Calculations on MoCo2Al (space group Fm-3m) with PBEsol+SOC yield a net magnetic moment μ of 0.61 Bohr magnetons per atom.

With optPBE-vdW, we obtain for ZrPtSi (space group Pnma) (+1.2% [100] uniaxial strain) a cell volume per atom of 16.8 A^3/atom. Experimentally, unstrained ZrPtSi (Pnma) has a volume of 16.17 Å³/atom (295 K, diffraction).

Calculations on Ti2Co3Al (space group R-3m) with SevenNet-l3i5 (machine-learned potential) yield a K0 of 189 GPa.

With HSE06 hybrid DFT, we obtain for RuPd4IrSi3 (space group Amm2) a ΔHf of -0.68 eV atom⁻¹.

Calculations on SiF4 (space group I-43m) with DFT-LDA yield a K0 of 17 GPa.

Calculations on SiSb4Te7 (space group P-3m1) ((0001) biaxial strain, ε = +1.2%) with HSE06 hybrid DFT yield a computed min. direct gap of 0.463 eV.

Calculations on FeRu4In5 (space group P4/mmm) with SevenNet-l3i5 (machine-learned potential) yield a Hill shear modulus of 31.20 GPa, a modulus of elasticity (Hill average) of 87.70 GPa, a second-order elastic constant C11 of 181.6 GPa, a second-order elastic constant C12 of 134.1 GPa, a second-order elastic constant C13 of 141.9 GPa and a second-order elastic constant C33 of 191.4 GPa.

Calculations on HfZr3Ti3Mg (space group P3m1) with r2SCAN meta-GGA yield a cell volume per atom of 20.7 A^3/atom.

Calculations on AgZn2GaS4 (space group Ama2) with r²SCAN-L (remark: doubtful: it includes the strain energy of another functional's geometry) yield an energy relative to the ordered I-42m structure of 44.52 meV/atom.

With CAM-B3LYP, we obtain for X2 phase Y2SiO5 a computed min. direct gap of 9.695 eV. In experiments on it, the optical gap is 6.69 eV (8 K).

With r²SCAN+rVV10, we obtain for LaPdAl (space group C2/m) (remark: doubtful: it includes the strain energy of another functional's geometry) a ΔHf of -0.78 eV atom⁻¹.

Calculations on C2H3N (space group P21/c) (external pressure of 6 GPa) with vdW-DF2 yield a lowest Γ-point phonon frequency excluding acoustic modes (imaginary reported as negative) of 98.12 cm^-1.

With MACE-MPA-0 (machine-learned potential), we obtain for theta-Al2O3 (+1.2% [100] uniaxial strain) an elastic strain energy of 0.823 meV/atom and a uniaxial stress σ (positive in tension) of 2.287 GPa.

Calculations on SnPtS2Te2 (space group Imm2) with r2SCAN meta-GGA yield a computed electronic band gap of 0.00 eV.

Calculations on CdZn4S3Te2 (space group Imm2) with TPSSh yield a computed electronic band gap of 1.42 eV.

With BEEF-vdW, we obtain for IrRh3Al12 (space group Imm2) a cell volume per atom of 15.5 A^3/atom.

With WC, we obtain for WCr2PtN (space group P4/mmm) a net magnetic moment μ of 0.00 Bohr magnetons per atom.

Calculations on Cr2NiSn3 (space group Cmmm) with PET-OMat-S (machine-learned potential) yield a lowest Γ-point phonon frequency excluding acoustic modes (imaginary reported as negative) of 63.61 cm^-1.

Calculations on BaMgO2 (space group P4/mmm) with DFT-LDA yield a ΔHf of -2.38 eV atom⁻¹.

With RPA@r²SCAN, we obtain for AlZn2SbO6 (space group R3) (remark: doubtful: it includes the strain energy of another functional's geometry) a ΔHf of -2.09 eV atom⁻¹.

With PBEsol+D3, we obtain for Cs4AuI2Cl (space group P-1) (remark: doubtful) a me* of 0.61 m₀.

Calculations on SnPt2STe4Se (space group Cm) (strained +3% in shear between [001] and [010]) with SG4 yield a density of states within about 0.2 eV of the Fermi energy of 0.209 states/eV per atom.

Calculations on Sr2Cu2Al (space group R-3m) (ε_biax = +2.4% in the (0001) plane, all other strains zero) with DFT (PBEsol) yield a density of states within about 0.2 eV of the Fermi energy of 0.672 states/eV per atom, an elastic strain energy of 11.79 meV/atom and an average in-plane stress (tensile positive) of 2.541 GPa.

With DFT (PBEsol), we obtain for Ti2Pt3Ni3 (space group Pmmm) (-0.5% uniaxial strain along [010]) a cell volume per atom of 13.1 A^3/atom.

With PET-OMat-S (machine-learned potential), we obtain for PtPd3Ge2Si2 (space group P4mm) a Hill shear modulus of 38.67 GPa, a modulus of elasticity (Hill average) of 106.0 GPa, a second-order elastic constant C11 of 150.0 GPa, a second-order elastic constant C12 of 133.2 GPa, a second-order elastic constant C13 of 112.3 GPa and a second-order elastic constant C33 of 221.2 GPa.

With mBEEF, we obtain for Ba4WSnO8 (space group P4/mmm) a density of states within about 0.4 eV of the Fermi energy of 0.210 states/eV per atom.

Calculations on Mg3Cd5S8 (space group R3m) with MACE-MPA-0 (machine-learned potential) yield a ΔHf of -0.93 eV atom⁻¹.

With DFT (PBEsol), we obtain for Cd3MgS2Te2 (space group Pm) (remark: doubtful: the gap is so narrow that the bands may be inverted) a harmonic mean of the directional hole effective masses of 0.207 m₀.

Calculations on Cd2RhAl3 (space group R-3m) (external pressure of 10 GPa) with BLYP yield a cell volume per atom of 16.7 A^3/atom.

Calculations on Lu2YAlO6 (space group R-3) with DFT (PBEsol) yield a cell volume per atom of 12.2 A^3/atom.

Calculations on BiSbSe4 (space group P-1) with rev-vdW-DF2 yield a harmonic mean of the directional hole effective masses of 0.310 m₀.

With HSE06 hybrid DFT, we obtain for Ag2ZnSiSSe3 (space group Cc) a ΔHf of -0.51 eV atom⁻¹.